Calculated properties

Calculations on monoclinic NaCrTiS4 (#8) (at p = 2.5 GPa) with LAK yield a largest spin moment on one atom of 2.930 μB. With PBEsol, we obtain for tetragonal Cu2MnSiSe4 (#121) a largest spin moment on one atom of 4.166 μB. Calculations on rhombohedral MgVI4 (#166) with SCAN+rVV10 yield a largest spin moment on one atom of 2.681 μB. With HSE06, we obtain for tetragonal Ag2MnSnSe4 (#121) a largest spin moment on one atom of 4.567 μB. With PBEsol, we obtain for monoclinic FeB2O4 (#15) (remark: not the ground state) a largest spin moment on one atom of 3.509 μB. Calculations on tetragonal La2Mn2O3Te2 (#139) (biaxially strained by -2.4% in the (100) plane, cell otherwise fixed) with LDA+U yield a largest spin moment on one atom of 4.423 μB. Calculations on cubic double perovskite Sr2MnTeO6 with r2SCAN (remark: not the ground state) yield a largest spin moment on one atom of 4.277 μB. With B3PW91, we obtain for Ba2LaRuO6 (P-1) (at 8 GPa) (remark: not the ground state) a largest spin moment on one atom of 2.125 μB. When Ba2LaRuO6 (P-1) at ambient pressure is measured, the ordered moment is 1.96 μB (powder, for Ru, neutron diffraction). Calculations on monoclinic Gd2Si2O7 (gadolinium pyrosilicate) (#12) (-0.75% (100) biaxial strain) with DD-RSH-CAM yield a largest spin moment on one atom of 6.979 μB. With LDA, we obtain for orthorhombic Na2V2Br5Cl (#38) (remark: not the ground state) a largest spin moment on one atom of 2.866 μB. With BEEF-vdW, we obtain for hexagonal MgCoMn3O8 (#186) (remark: not the ground state) a largest spin moment on one atom of 2.811 μB and an energy of mixing from Mg2Mn3O8 and Co2Mn3O8 in the P63mc structure of -6.483 meV/atom. With PBEsol, we obtain for triclinic Nd2W2O9 (#2) a largest spin moment on one atom of 2.941 μB. With TM, we obtain for CaMgVI6 (P312) (+2% biaxial strain in the (0001) plane) a largest spin moment on one atom of 2.599 μB. Calculations on orthorhombic MnO (manganese(II) oxide) (#36) with PBEsol+U (remark: doubtful: it relaxed to a cell whose proportions differ from the given one's by over 8%) yield a largest spin moment on one atom of 4.532 μB. Measurements on MnO (Fm-3m) find an ordered moment of 4.79 μB (for Mn). With PBEsol, we obtain for rhombohedral RbCrF6 (#148) (-2.4% (0001) biaxial strain) a largest spin moment on one atom of 0.884 μB, an energy relative to the unstrained cell of 1.654 meV/atom and a mean in-plane stress, positive in tension of -0.796 GPa. Calculations on monoclinic FeLa2TiO6 (#14) with r2SCAN+rVV10 yield a largest spin moment on one atom of 3.529 μB.